Simulation summary

Compound & Symmetry & Case & Functional & Remark & Result & lab value \\
\hline
Er$_{4}$Ir$_{3}$Pt$_{9}$ & Pm-3m & - & r²SCAN & - & bulk modulus 206 GPa & - \\
HfTi$_{5}$Bi$_{2}$ & P4/mmm & - & r²SCAN & - & magnetic moment 0.00 μB/atom & - \\
CsTb$_{5}$S$_{8}$ & C2/m & - & r²SCAN+rVV10 & - & heat of formation -2.34 eV atom⁻¹ & - \\
MgSi2O5 & P2/c & - & r²SCAN & - & signed distance to the hull of all other phases (positive above) 40 meV atom⁻¹ & - \\
BaSr$_{2}$La$_{3}$Te$_{6}$ & P-4m2 & - & GGA-PBEsol & - & heat of formation -1.64 eV atom⁻¹ & - \\
GaAl$_{3}$O$_{6}$ & P-1 & - & r²SCAN & - & magnetic moment 0.00 μB/atom & - \\
Nd3Os4Ge13 & Pm-3n & - & r²SCAN & - & bulk modulus 124 GPa & - \\
Na$_{2}$O$_{2}$ (sodium peroxide) & P-62m & - & r²SCAN+rVV10 & - & weighted surface energy of the Wulff shape 0.77 J m⁻²; Wulff area ratio A$_{hkl}$/A$_{total}$ for the dominant form 51 %; flatness of the Wulff polyhedron 1; elongation of the Wulff polyhedron 1.15; sphericity of the equilibrium crystal shape 0.93; formation energy of a 5-nanometer particle -1.161 eV atom⁻¹ & - \\
BaNb$_{2}$O$_{6}$ (barium metaniobate) & P-31m & - & r²SCAN & - & shear modulus of elasticity 35 GPa; elastic modulus (E) 95 GPa & - \\
Ir$_{3}$CuBe$_{4}$ & Im-3m & H$_{i}$ center & r²SCAN & in a cell of 16 atoms & binding energy of an extra hydrogen atom to the host lattice -0.50 eV; relaxation volume of one H interstitial 3.1 Å³ & - \\
SiO$_{2}$ (silicon dioxide) & C2 & - & r²SCAN+rVV10 & - & V/N 14.7 Å³/atom & SiO2 (P3221): volume = 13.03 Å³/atom (diffraction) \\
RhAuIn$_{3}$ & P3m1 & - & r²SCAN & - & heat of formation -0.39 eV atom⁻¹ & - \\
(010) Fe$_{2}$AlV$_{3}$O$_{12}$ surface & Cmcm & - & r²SCAN+U & - & surface energy γ 0.65 J m⁻² & - \\
BiOCl (bismuthyl chloride) & R-3m & - & r²SCAN+rVV10 & - & interlayer slip barrier per unit area 1.26 meV/Å²; interlayer slip barrier (harder-to-shear interface if there are two) 1.26 meV/Å² & - \\
Ac$_{2}$CuO$_{4}$ & I4/mmm & - & r²SCAN & - & magnetic moment 0.00 μB/atom & - \\
CaNiO$_{3}$ & Pnma & - & r²SCAN+U & - & Wulff area ratio A$_{hkl}$/A$_{total}$ for the dominant form 55 %; flatness of the Wulff polyhedron 1.19; elongation of the Wulff polyhedron 2.56; sphericity of the equilibrium crystal shape 0.81 & - \\